PBEsol run on RuPtNi₂ [R-3m] finished: crystallographic density Dx = 13.75 g/cc, nearest-neighbor distance averaged over all atoms = 2.545 Å, lattice constant a = 2.635 Å, unit-cell parameter c = 24.91 Å, average nearest-neighbor distance at the 12-coordinate Ru site = 2.576 Å
GLLB-SC run on Na₂PdC₂ [P-3m1] finished: me* = 0.31 m_0
PBE run on ordered Ge₀.₅Si₀.₅O₂ [Cc], -0.8% biaxial strain in the (001) plane finished: elastic strain energy = 0.588 meV atom⁻¹, mean in-plane normal stress in the tension-positive convention = -0.568 GPa
BLYP run on InF₂, 2D slab finished: workfunction = 4.85 eV
PBE+U run on WTiO4 [Cmmm] finished: volume = 11.3 Å3/atom
PBE run on m-HfO₂ finished: minimum nearest-neighbour distance for Hf = 2.054 Å
PBEsol run on Cu₄In₃AlO₈ [P2/m], -0.5% uniaxial strain along [001] finished: me* = 0.51 m_0
PBEsol run on C14 Laves phase TiFe₂, +2% uniaxial strain along [11-20] finished: average transverse strain = -0.628 %
rev-vdW-DF2 run on wurtzite Si₀.₅Ge₀.₅ [P6₃mc] finished: volume = 22.1 Å3/atom
PET-OMAD-S (machine-learned potential) run on rock-salt ScAs [Fm-3m] finished: longitudinal wave velocity of the polycrystalline aggregate = 5.598 km/s, transverse elastic wave velocity in the polycrystal = 3.196 km/s, elastic-constant Debye temperature TD = 390.7 K
PBE run on Zn4GeSiO8 [I-4], -1% uniaxial strain along [110] finished: calculated Eg = 2.25 eV
PBE run on InS [Pnnm] finished: volume = 26.1 Å3/atom [lab value: volume = 23.29 Å³/atom (diffraction)]
LDA run on rhombohedral GeTe, +1.6% biaxial strain in the (11-20) plane finished: elastic strain energy = 3.962 meV atom⁻¹, mean in-plane normal stress in the tension-positive convention = 1.465 GPa
PBE run on PbAl2ZrSe6 [I-42m], on the lattice of BaAl2ZrSe6 finished: nearest-neighbor distance averaged over all atoms = 2.656 Å, average nearest-neighbor distance at the 12-coordinate Pb site = 3.543 Å
PBE run on LaAg₂In [Fm-3m] finished: calculated Eg = 0.00 eV
PBEsol run on MgCd₃S₂Se₂ [P3m1] finished: calculated Eg (direct) = 0.846 eV
rev-vdW-DF2 run on tetradymite-type Sb₂SeTe₂ [R-3m], +1.5% uniaxial strain along [11-20] finished: elastic strain energy = 1.188 meV atom⁻¹, applied uniaxial stress (σ > 0 for tension) = 0.820 GPa
GFN1-xTB (tight binding) run on ordered Al₀.₅Ga₀.₅P [Pmm2] finished: volume = 21.9 Å3/atom
PBEsol run on ordered Si₀.₅Ge₀.₂₅Sn₀.₂₅ [P3m1], -1.5% biaxial strain in the (0001) plane finished: calculated Eg = 0.00 eV
PET-OMat-S (machine-learned potential) run on Sn₃N₄ [P31c] finished: lowest zone-centre optic mode frequency (negative when imaginary) = 38.41 cm^-1
PBEsol run on Cu₂O [Pn-3m], +2.4% biaxial strain in the (001) plane finished: elastic strain energy = 1.658 meV atom⁻¹, mean in-plane normal stress in the tension-positive convention = 0.980 GPa
AM05 run on ZrCuSi₂ [P4/nmm], -1% biaxial strain in the (001) plane finished: volume = 14.9 Å3/atom
PBEsol run on NbP [I4₁md] finished: volume = 15.5 Å3/atom
HSE06 run on Pb3PtS8 [R-3m] finished: calculated Eg (direct) = 0.842 eV